Calculated properties

[optB88-vdW] intermetallic Sc4ZrRh5 (P4/mmm), (110) surface, thickness t = 4.5 Å: work function Φ = 4.04 eV
[vdW-DF-cx] PbFe2HfO6 (lead iron hafnium oxide) (Amm2), hydrogen atom occupying an oxygen lattice site (next to 1 Fe and 1 Hf), dopant: H, 16.7% (remark: not the ground state; doubtful): computed maximum bandgap in the neighbourhood of the Fermi energy = 0.575 eV
[PBEsol] kesterite CZGeS, titanium atom occupying a germanium lattice site, substitution level 1/4: computed maximum bandgap in the neighbourhood of the Fermi energy = 0.781 eV, computed ε(lowest unoccupied) − ε(highest occupied) = 0.781 eV [observed: undoped Cu2ZnGeS4 (I-4): band gap 2.25 eV (single crystal, spectroscopic ellipsometry at room temperature)]
[HSE06] CsAlTe2 (cesium aluminum telluride) (I4/mcm), (100) surface, thickness t = 13.4 Å: computed lowest direct band-gap energy E_dir = 2.983 eV